Calculations on orthorhombic TaCoPtAl in Pmma with r²SCAN yield a mean atomic volume of 14.3 Å³ per atom. With PBEsol+DMFT, we obtain for tetragonal MnCrB₂ in I4̄m2 (1/1 SL) a maximum PM-phase persistent d-shell moment of 1.038 μ_B, a largest instantaneous d-shell magnetic moment of 2.123 μ_B and a quasiparticle mass enhancement of 2.261. With r²SCAN, we obtain for B1 YN a longitudinal wave velocity of the polycrystalline aggregate of 7.654 km s⁻¹, a polycrystalline transverse sound velocity of 4.696 km s⁻¹ and a θ_D from the mean sound velocity of 630.3 K. Calculations on monoclinic ZnCdTaN₃ in Cm (1/1 SL) with HSE06 yield a computed bandgap energy of 2.72 eV. With GGA-PBEsol, we obtain for orthorhombic CrIr in Pmma a formation energy per atom of -0.24 eV atom⁻¹. Calculations on A15 V₃Pt in Pm3̄n with GAM yield a formation energy per atom of -0.28 eV atom⁻¹. Calculations on VMoNi4 in Pmmm (1 + 1 superlattice) with HSE06 yield a mean atomic volume of 11.5 Å³ per atom. With MACE-MPA-0 (machine-learned potential), we obtain for rhombohedral Ti₂Ta₂Ru₂Co₃Ni₃ in R3m (1/1 SL) a formation energy per atom of -0.27 eV atom⁻¹. Calculations on Ta2Co in I4/mcm with LDA yield a reflectivity at 589 nm of 59.04 %, a RI at 589 nm of 3.332, a k (589 nm) of 3.711, a RI at 193 nm of 1.475 and a k (193 nm) of 2.451. With GGA-PBEsol, we obtain for rhombohedral HgSbAs in R3m a formation energy per atom of 0.07 eV atom⁻¹. With HSE06, we obtain for tetragonal BaMg₂AuCd in I4mm an electronic density of states near the Fermi level (within about 0.4 eV) of 0.572 states/eV per atom. Calculations on monoclinic In₂GaAlSb₄ in Cm with r²SCAN (remark: doubtful: the gap is so narrow that the bands may be inverted) yield a harmonic average of the effective mass of holes over crystal directions of 0.068 m₀. Calculations on trigonal LiYbAg₂P₂ in P3̄m1 with HSE06 yield an electronic density of states near the Fermi level (within about 0.4 eV) of 0.388 states/eV per atom. Calculations on tetragonal Sr₂HgSn in P4/mmm with PET-MAD-S 1.6 (machine-learned potential) yield an incompressibility of 40 GPa. Calculations on orthorhombic K₂Ga₂O₂TeS in Pmm2 (3/3 SL) with r²SCAN yield an average distance d_avg from S to the 2 nearest atoms of 2.320 Å. With TASK, we obtain for a free-standing 2D crystal of Ca₂In₂S₅ a valence band maximum below the vacuum level of 6.03 eV. With r²SCAN, we obtain for orthorhombic Zr₄In₂AlGa in Cmmm (1/1 SL) an electronic density of states near the Fermi level (within about 0.4 eV) of 0.624 states/eV per atom. In the lab, CaGeO3 (P-1) shows a formation enthalpy of -1280 kJ/mol (298 K, thermochemical tables). Calculations on cubic CaGeO₃ perovskite with r²SCAN yield a formation energy per atom of -2.42 eV atom⁻¹. Calculations on trigonal NbVTe₄ in P3̄m1 (1/1 SL) with LDA yield a net spin moment of 0.11 μ_B/atom. With r²SCAN, we obtain for orthorhombic Zr₄TaWAu₂ in Pmma (2/2 SL) a theoretical density of 11.86 g/cm³, an average nearest-neighbor distance ⟨d_NN⟩ of 2.899 Å, an a of 4.825 Å, a unit cell dimension b of 6.753 Å, a length of lattice vector c of 9.659 Å and an average distance d_avg from W to the 8 nearest atoms of 2.884 Å. Measurements on TaB2 (P6/mmm) find a formation enthalpy of -0.747 eV/atom (298 K). With r2SCAN+SOC, we obtain for hexagonal TaB₂ a formation energy per atom of -0.67 eV atom⁻¹. Calculations on hexagonal Rb₂AgCuTe₂ in P6̄m2 with HSE06 yield a theoretical density of 4.952 g/cm³, an average nearest-neighbor distance ⟨d_NN⟩ of 3.057 Å, an a of 4.681 Å, a length of lattice vector c of 10.56 Å and an average distance d_avg from Rb to the 12 nearest atoms of 3.778 Å. Calculations on monoclinic MgHfNbC in P2/m (1/1 SL) with OFR2 yield a mean atomic volume of 16.7 Å³ per atom. Calculations on Cu2InAlS2TeSe in P1 (1 + 1 superlattice) with r²SCAN yield a conduction-band effective mass of 0.15 m₀.